DFT results

## orthorhombic CdCs2Ge3Se8 [P212121], on the r2SCAN+rVV10 structure
G0W0@HSE06 results
calculated direct band gap: 3.14 eV
experiment: band gap = 2.49 eV (orthorhombic)

## cubic rubidium cobalt trifluoride [Pm-3m]
rVV10 results
lattice constant a: 4.149 angstrom
experiment: a = 4.141 Å (cubic perovskite, 298 K)

## cubic Cr23C6 [Fm-3m]
vdW-DF2 results
formation energy from the elements: 0.03 eV/atom
experiment: formation enthalpy = -328.4 kJ/mol (cubic, 298 K)

## monoclinic europium oxysulfate [C2/c]
r2SCANh results
cell volume per atom: 12.3 Å3/atom
experiment: volume = 12.36 Å³/atom (diffraction)